* Fe2Np [Fd-3m]: DFT-PBEsol volume 13.1 Å³ per atom [measured: volume 15.19 Å³/atom (diffraction)]
* Pu [I4/mmm]: DFT-PBEsol (remark: doubtful) volume 19.2 Å³ per atom [measured: Pu (P21/m): volume 20.04 Å³/atom (diffraction)]
* KHg4Bi3 [P4/mmm], -3% biaxial strain in the (001) plane: PET-OMat-S (machine-learned potential) volume 33.8 Å³ per atom
* Cu2SiSe3 [Cc], -1.6% biaxial strain in the (010) plane: DFT (r2SCAN) volume 20.3 Å³ per atom
* Zr2IrCo3 [R-3m]: PET-OMat-S (machine-learned potential) volume 14.6 Å³ per atom
* PbTa3 [I-42m], biaxial ε∥ = -4.5%, (110) plane: DFT (r2SCAN) volume 19.4 Å³ per atom
* Sn3Cd5 [P4/mmm]: PET-OMat-S (machine-learned potential) volume 25.1 Å³ per atom
* Y6WO12 [R-3], +2% uniaxial strain along [0001]: DFT (r2SCAN) volume 13.7 Å³ per atom [measured: unstrained Y6WO12 (R-3): volume 13.48 Å³/atom (diffraction)]
* Sn2Rh2YMg [P-3m1]: MS0 volume 19.7 Å³ per atom
* Sr2TeSe2 [I4/mmm], under an applied pressure of 3 GPa: rMS-RPBEl volume 29.8 Å³ per atom
* SbSe2 [C2/m], biaxial ε∥ = +1%, (001) plane: PET-OMat-S+D3(BJ) (machine-learned potential) volume 27.7 Å³ per atom
* Sr2Au2PAs [P-6m2]: MACE-MPA-0 (machine-learned potential) volume 24.4 Å³ per atom
* AlRu2Nb [P4/mmm], biaxial ε∥ = -1%, (100) plane: MACE-MPA-0 (machine-learned potential) volume 14.8 Å³ per atom [measured: unstrained AlRu2Nb (Fm-3m): volume 14.43 Å³/atom (diffraction)]
* Sn5AuCo4 [P4/mmm]: DFT-PBEsol volume 16.3 Å³ per atom
* Nb6AlSnC2 [Fm-3m]: MACE-MPA-0 (machine-learned potential) volume 15.6 Å³ per atom
* PdRuHf2P2 [Pmm2]: DFT (r2SCAN) volume 17.6 Å³ per atom
* MoW5Nb [Fmm2], biaxial ε∥ = -2%, (010) plane: DFT-PBEsol volume 15.5 Å³ per atom
* Pd4RuSc5 [P4/mmm]: AM05 volume 17.1 Å³ per atom
* CTe2 [Pbcn], under an applied pressure of 2 GPa: PET-MAD-S 1.6+D3(BJ) (machine-learned potential) volume 26.8 Å³ per atom
* Ru4IrPdGe2 [P-4m2]: DFT-PBEsol volume 13.7 Å³ per atom
* Pd2NiSn4 [R-3m], +4.5% uniaxial strain along [1-100]: r²SCAN+rVV10 volume 20.1 Å³ per atom
* PbZn8 [I4/mmm]: DFT (r2SCAN) volume 16.5 Å³ per atom
* Au4Nb [R-3m]: DFT (r2SCAN) volume 17.6 Å³ per atom
* As2SSe2 [C2/m]: r²SCAN+D3(BJ) volume 23.5 Å³ per atom
* Pt3PdGe4 [Pm]: hybrid DFT (HSE06) volume 16.2 Å³ per atom
* CdTeMoO6 [P-421m], +3% strain applied along the [110] axis: rVV10 volume 14.6 Å³ per atom [measured: unstrained CdTeMoO6 (P-421m): volume 14.07 Å³/atom (293 K, diffraction)]
* ordered Ba0.8Ca0.2O [I4/m]: hybrid DFT (HSE06) volume 19.7 Å³ per atom
* TaSr2NO3 [Immm]: PET-MAD-S 1.6 (machine-learned potential) volume 14.7 Å³ per atom
* YCo2Ge2 [I4/mmm]: hybrid DFT (HSE06) volume 15.4 Å³ per atom
* CoMn [Pnma]: DFT-PBEsol volume 10.0 Å³ per atom
* Hg4SSe2Te [R3m], +0.75% biaxial strain in the (10-10) plane: DFT-PBEsol volume 29.6 Å³ per atom
* NbRbBr3 [P63/mmc]: DFT (r2SCAN) volume 30.2 Å³ per atom